Crystal  Symmetry  System  Method  Result  experiment
In2Se  P-3m1  -  r2SCAN  cell length a 4.135 Å; c 5.550 Å; crystal density 6.234 g/cm³; mean nearest-neighbour distance 2.946 Å; shortest center-to-vertex distance in the In coordination polyhedron 2.946 Å; maximum distance from In to its first-shell neighbors 3.180 Å  In2Se (phase not stated): density = 6.17 g/cm³
RbMgSbI6  P312, No. 149  under an applied pressure of 6 GPa  r2SCAN  cell length a 7.374 Å; c 6.823 Å; crystal density 5.132 g/cm³; mean nearest-neighbour distance 2.876 Å; shortest center-to-vertex distance in the Rb coordination polyhedron 3.249 Å; maximum distance from Rb to its first-shell neighbors 3.249 Å  -
HfZrSn  P4/nmm  -  r2SCAN  cell length a 4.143 Å; c 7.936 Å; crystal density 9.468 g/cm³; mean nearest-neighbour distance 2.950 Å  -
TiAu2  I4/mmm, No. 139  -  r2SCAN  cell length a 3.433 Å; c 8.586 Å; crystal density 14.50 g/cm³; mean nearest-neighbour distance 2.808 Å; shortest center-to-vertex distance in the Au coordination polyhedron 2.808 Å; maximum distance from Au to its first-shell neighbors 2.882 Å  a = 3.419, c = 8.514 Å (C11b)
InGa2AlSb4  I-4, No. 82  -  r2SCAN  cell length a 6.253 Å; c 12.47 Å; crystal density 5.233 g/cm³; mean nearest-neighbour distance 2.680 Å  -
In2AlAs2Sb  Imm2  -  r2SCAN  cell length a 4.312 Å; length of lattice vector b 4.342 Å; c 18.36 Å; crystal density 5.103 g/cm³; mean nearest-neighbour distance 2.606 Å  -
LuWO4  P2/c, No. 13  under an applied pressure of 10 GPa  r2SCAN  cell length a 4.987 Å; length of lattice vector b 5.338 Å; c 5.084 Å; crystal density 10.48 g/cm³; mean nearest-neighbour distance 1.938 Å; shortest center-to-vertex distance in the O coordination polyhedron 1.834 Å  -
trigonal BaSi2  -  ε_biax = -0.75% in the (0001) plane  r2SCAN  cell length a 4.026 Å; c 5.404 Å; crystal density 4.236 g/cm³; mean nearest-neighbour distance 2.720 Å; shortest center-to-vertex distance in the Ba coordination polyhedron 3.309 Å; maximum distance from Ba to its first-shell neighbors 3.309 Å  BaSi2 (high-pressure form, EuGe2 type, P-3m1): density = 4.26 g/cm³; unstrained BaSi2 (P-3m1): a = 4.065, c = 5.347 Å (polycrystal, powder XRD)
Ti3Co2Ir3  P-62m  -1.2% uniaxial strain along [0001]  r2SCAN  cell length a 6.609 Å; c 2.872 Å; crystal density 12.81 g/cm³; mean nearest-neighbour distance 2.507 Å; shortest center-to-vertex distance in the Ir coordination polyhedron 2.581 Å; maximum distance from Ir to its first-shell neighbors 2.872 Å  -
1T-TiS2  -  -  r2SCAN+D3(BJ)  cell length a 3.403 Å; c 5.699 Å; crystal density 3.253 g/cm³; mean nearest-neighbour distance 2.415 Å; average distance d_avg from S to the 3 nearest atoms 2.415 Å  a = 3.407, c = 5.697 Å (X-ray powder diffraction), density = 3.22 g/cm³ (hexagonal)
MnFeAgAl3  I4/mmm  -  PBEsol  cell length a 4.025 Å; c 19.65 Å; crystal density 6.251 g/cm³; mean nearest-neighbour distance 2.538 Å  -
GaAl2P2As  P3m1, No. 156  ε_biax = +2.25% in the (0001) plane  r2SCAN  cell length a 4.002 Å; c 9.484 Å; crystal density 3.289 g/cm³; mean nearest-neighbour distance 2.393 Å; shortest center-to-vertex distance in the As coordination polyhedron 2.451 Å; maximum distance from As to its first-shell neighbors 2.456 Å  -